Calculated properties

Q: What does r2SCAN+rVV10 give for TiNi2Al5 [I4/mmm]?
A: The volume is 13.6 Å³ per atom.

Q: What does OFR2 give for orthorhombic ordered Sr₀.₅Ca₀.₅PtAl₃ [Amm2, no. 38]?
A: The volume is 19.9 Å³ per atom.

Task: estimate the PET-MAD-S 1.6 (machine-learned potential) result for trigonal ordered Fr₂KI₂.₅Cl₀.₅ [P3̄m1, no. 164].
Answer: volume 52.5 Å³ per atom

Q: What does PET-OMat-S (machine-learned potential) give for orthorhombic ordered Hf₀.₂₅Ti₀.₇₅Si [Pmc2₁, no. 26]?
A: The volume is 15.6 Å³ per atom.

Q: What does r²SCAN give for monoclinic NaLiMgTe₂ [Cm, no. 8]?
A: The volume is 28.2 Å³ per atom.

Task: estimate the GGA-PBEsol result for monoclinic CoFe₃PtNi₃ [Cm, no. 8].
Answer: volume 11.4 Å³ per atom

Task: estimate the PET-OMat-S (machine-learned potential) result for monoclinic Co₄NiPtAl₆ [C2/m, no. 12].
Answer: volume 12.3 Å³ per atom

Task: estimate the r²SCAN result for CaBe2P2 [P-3m1].
Answer: volume 16.1 Å³ per atom

Task: estimate the r²SCAN result for Mg2HfZr3In2 [Fmmm].
Answer: volume 21.7 Å³ per atom

Q: What does PET-OMat-S (machine-learned potential) give for RbCdSbBr6 [P312]?
A: The volume is 40.0 Å³ per atom.

Task: estimate the GGA-PBEsol result for tetragonal V₂MnOs [P4/mmm, no. 123].
Answer: volume 12.4 Å³ per atom

Task: estimate the GGA-PBEsol result for hexagonal PdNiGe [P6̄2m, no. 189].
Answer: volume 13.2 Å³ per atom

Task: estimate the HSE result for LiCaGaN2 [P21/c].
Answer: volume 11.7 Å³ per atom

Task: estimate the GGA-PBEsol result for orthorhombic CuTaNbSb₃ [I2₁2₁2₁, no. 24].
Answer: volume 19.2 Å³ per atom

Task: estimate the r²SCAN result for monoclinic TiPtS₃O [Cm, no. 8].
Answer: volume 18.4 Å³ per atom

Task: estimate the rigid-ion Morse (force field) result for Mg2Sn2GeO8 [C2/m].
Answer: volume 11.8 Å³ per atom

Task: estimate the GGA-PBEsol result for monoclinic Y₄NiRu₃Ga [Cm, no. 8].
Answer: volume 19.7 Å³ per atom

Task: estimate the PET-OMat-S (machine-learned potential) result for orthorhombic SrFe₂NAs [Cmcm, no. 63].
Answer: volume 14.7 Å³ per atom

Q: What does PET-OMat-S (machine-learned potential) give for orthorhombic CaAu₂Si₂ [Fmmm, no. 69]?
A: The volume is 19.4 Å³ per atom.
When CaAu2Si2 (I4/mmm) is measured, the volume is 18.70 Å³/atom (diffraction).

Q: What does r2SCAN+D3(BJ) give for monoclinic Sr₄Pd₃AuZn₄ [Pm, no. 6]?
A: The volume is 22.0 Å³ per atom.

Q: What does PET-OMAD-S (machine-learned potential) give for orthorhombic Ag₅Cu [Amm2, no. 38]?
A: The volume is 15.8 Å³ per atom.

Q: What does SevenNet-0 (machine-learned potential) give for tetragonal BaMgBi₂ [P4/nmm, no. 129]?
A: The volume is 35.7 Å³ per atom.

Q: What does r2SCAN+D3(BJ) give for triclinic ordered Si₀.₇₅Ge₀.₂₅SSe [P1, no. 1]?
A: The volume is 25.3 Å³ per atom.

Task: estimate the GGA-PBEsol result for rhombohedral Au₅In [R32, no. 155].
Answer: volume 17.6 Å³ per atom